## HfNi2Si2 (I4/mmm, No. 139)
SG4 results
lowest optical phonon at the zone centre (negative if imaginary): 141.8 cm⁻¹

## NiV (P21/m, No. 11)
CHGNet 0.3.0 (machine-learned potential) results
lowest optical phonon at the zone centre (negative if imaginary): 87.38 cm⁻¹

## CdO2Sn (I-42d, No. 122)
r2SCAN results
volume: 17.6 Å³/atom

## CuSr2Zn (R3m, No. 160), +3.6% strain applied along the [11-20] axis
HSEsol results
density of states within about 0.2 eV of the Fermi level: 0.596 states/eV per atom
mean Fermi velocity: 5.672 10⁵ m/s

## InO (I4/mmm), +1% biaxial strain in the (001) plane
PBEsol results
volume: 18.4 Å³/atom

## AlIn3S6 (Cm)
PET-OMat-S+D3(BJ) (machine-learned potential) results
volume: 28.0 Å³/atom

## AlRhTi2 (P4/mmm, No. 123)
N12 results
density of states within about 0.2 eV of the Fermi level: 1.086 states/eV per atom
mean Fermi velocity: 3.190 10⁵ m/s
shear modulus (Hill average): 36.92 GPa
Young's modulus (Hill average): 101.7 GPa
elastic constant C11: 149.1 GPa
elastic constant C12: 133.7 GPa

## AsBi3Ge2Zn2 (C2, No. 5)
PBEsol results
remark: without LO-TO splitting
top optical phonon: 231 cm-1

## Pd6SbY (P4/mmm, No. 123)
MACE-MPA-0 (machine-learned potential) results
remark: without LO-TO splitting
top optical phonon: 178 cm-1

## Pd7Ir (Fm-3m)
TM results
volume: 14.6 Å³/atom

## ScHfRuFe (F-43m)
AM05+SOC results
density of states within about 0.2 eV of the Fermi level: 0.963 states/eV per atom

## Cs3RbAu2P2 (Pm)
PBEsol results
computed band gap: 0.63 eV

## CsMgZn3P3 (Pmm2)
r2SCAN results
energy of formation: -0.52 eV/atom

## K2NiF4-type C2S, -1% biaxial strain parallel to (100)
PBE0 results
lowest optical phonon at the zone centre (negative if imaginary): 202.4 cm⁻¹

## Ag3CuSn2Y4 (Cm, No. 8)
r2SCAN results
volume: 23.1 Å³/atom

## GaIn3Se2Te2 (R3m, No. 160), +2.25% shear deformation between [1-100] and [11-20]
PBE0+SOC results
computed smallest direct gap: 0.930 eV

## AlNaSe2 (I4/mcm, No. 140)
DD-r2SCANH results
computed smallest direct gap: 4.314 eV

## ordered AgBr0.5Cl1.5 (Pm, No. 6)
PBEsol+D3(BJ) results
density of states within about 0.4 eV of the Fermi level: 0.652 states/eV per atom

## AlVO4 (aluminum orthovanadate) (F-43m, No. 216)
GW (G0W0@PBE) results
computed band gap: 6.48 eV

## Ag2MgS4Si (I-42m, No. 121), at 4 gigapascals
LDA results
volume: 19.5 Å³/atom

## ordered Cs0.5K0.5S (Imm2, No. 44), with the lattice vectors of CsRbS2
HSE06 results
mean distance to the nearest neighbour: 2.739 Å
mean distance from the K site to its 6 nearest neighbours: 3.421 Å

## Rb2SrIn (P4/mmm)
r2SCAN results
density: 2.717 g/cm³
mean distance to the nearest neighbour: 3.967 Å
lattice constant a: 4.322 Å
lattice constant c: 12.21 Å
mean distance from the Rb site to its 13 nearest neighbours: 4.367 Å

## Ca6O8Sn (Fm-3m, No. 225)
WC results
mean electron mass: 0.41 m_e

## ordered AuBr0.5I0.5 (P-421m, No. 113), at 2 gigapascals
DSH results
computed smallest direct gap: 2.750 eV

## zircon-type LuVO4 (I41/amd), -1.2% uniaxial strain along [001]
PET-MAD-S 1.6 (machine-learned potential) results
volume: 12.7 Å³/atom
measured: unstrained LuVO4 (I41/amd): volume 12.80 Å³/atom (298 K, diffraction)

## Cu4Pd (I4/m, No. 87), +2.25% strain applied along the [001] axis
OFR2 results
volume: 12.1 Å³/atom
measured: unstrained Cu4Pd (P42/m): volume 12.44 Å³/atom (diffraction)

## BeMg3STe3 (R3m, No. 160)
LDA results
lowest optical phonon at the zone centre (negative if imaginary): 57.16 cm⁻¹

## Ag2CuAl (P2/m)
HSE06 results
volume: 15.7 Å³/atom

## CdCl6GeK2 (R3, No. 146)
HSE06 results
density: 2.824 g/cm³
mean distance to the nearest neighbour: 2.724 Å
lattice constant a: 7.354 Å
lattice constant c: 17.93 Å
mean distance from the Cd site to its 3 nearest neighbours: 2.610 Å

## FeTe (iron monotelluride) (P63/mmc, No. 194)
PBEsol results
volume: 17.3 Å³/atom
measured: volume 17.67 Å³/atom (diffraction)

## Al4GeHfO10 (Amm2)
PBEsol results
lowest optical phonon at the zone centre (negative if imaginary): 121.9 cm⁻¹

## CdCu2Se3SiTe (Cm, No. 8)
r2SCAN results
lowest optical phonon at the zone centre (negative if imaginary): 45.80 cm⁻¹